When V5Mo in P4/mmm is calculated with HSE06, the theoretical band gap is 0.00 eV. We ran WC on CdZn₂Te₃ in P3m1 (at 1.5 GPa) and found that its volume is 28.9 Å³ per atom. We ran PET-OMat-S (machine-learned potential) on ordered In₀.₂₅Ga₀.₇₅N in R3m and found that its formation energy is -0.32 eV per atom. When BaCdCuAs2 in I-4m2 is calculated with HSE06, the bulk modulus is 53 GPa. We ran r²SCAN on CdHgVO₄ in Cm (remark: without LO-TO splitting) and found that its highest zone-center phonon is 848 cm⁻¹. We ran MACE-MPA-0 (machine-learned potential) on ZnHg3Te4 in R3m (remark: without LO-TO splitting) and found that its highest zone-center phonon is 159 cm⁻¹. When Rb₃LaI₆ in C2/m is calculated with r²SCAN (remark: without LO-TO splitting), the highest zone-center phonon is 135 cm⁻¹. We ran r²SCAN on CoMnO₃ in R3 (remark: doubtful; without LO-TO splitting) and found that its highest zone-center phonon is 631 cm⁻¹. We ran vdW-DF2 on kesterite-type Cu₂ZnSnS₄ (-4.5% uniaxial strain along [001]) and found that its volume is 22.1 Å³ per atom. In the lab, unstrained Cu2ZnSnS4 (I-4) shows a volume of 20.02 Å³/atom (293 K, diffraction). When Ga4AlSb5 in R3m is calculated with r²SCAN, the theoretical band gap is 0.54 eV. In experiments on Al0.2Ga0.8Sb (alloy, F-43m), the band gap is 0.94 eV (300 K, cast ingot, p-type 8.6e17 to 2.8e18 cm-3, optical). We ran HSEsol on L12 YAl₃ in Pm-3m and found that its theoretical band gap is 0.00 eV. When BaMgO₂ in Pnma is calculated with PBEsol, the density is 5.208 g/cm³, the mean distance to the nearest neighbour is 2.167 Å, the lattice constant a is 5.954 Å, the lattice constant b is 3.463 Å, the lattice constant c is 11.98 Å and the shortest distance from Mg to another atom is 1.956 Å. When omega-Ta is calculated with BLYP (remark: without LO-TO splitting), the highest zone-center phonon is 134 cm⁻¹. When Ba₂Ga₄Te₃Se₅ in Pm is calculated with LDA, the volume is 29.3 Å³ per atom. When B₃As₂Sb in Imm2 (+2.4% biaxial strain in the (010) plane, other dimensions held) is calculated with r2SCANh, the theoretical band gap is 1.57 eV. We ran HSE06 on Zr₃SiSe in Cmcm and found that its volume is 20.5 Å³ per atom. We ran r²SCAN on MgZn4Se5 in I-4m2 and found that its density is 4.827 g/cm³, its mean distance to the nearest neighbour is 2.469 Å, its lattice constant a is 4.041 Å, its lattice constant c is 28.68 Å and its mean distance from the Se site to its 4 nearest neighbours is 2.478 Å. We ran HISS on ordered Sc₀.₅Al₀.₅N in C2/m (remark: without LO-TO splitting) and found that its highest zone-center phonon is 755 cm⁻¹. When PbLaS₂F in P4/nmm is calculated with HISS+SOC, the theoretical band gap is 0.85 eV. When CuAl5 in C2/m is calculated with MACE-MPA-0 (machine-learned potential), the highest zone-centre vibration of the computed cell is 292.2 cm⁻¹. When Fe4TiSi3 in P4/mmm is calculated with LDA, the theoretical band gap is 0.00 eV. We ran HSE06 on YAu₂Si₂ in I4/mmm (remark: without LO-TO splitting) and found that its highest zone-center phonon is 494 cm⁻¹. We ran optB88-vdW on AgPb₂Br₅ in C2/c (remark: doubtful: it includes the strain energy of another functional's geometry) and found that its formation energy is -1.06 eV per atom. We ran TPSS on InGeTe₃ in P-31m (remark: doubtful: it includes the strain energy of another functional's geometry) and found that its formation energy is -0.19 eV per atom.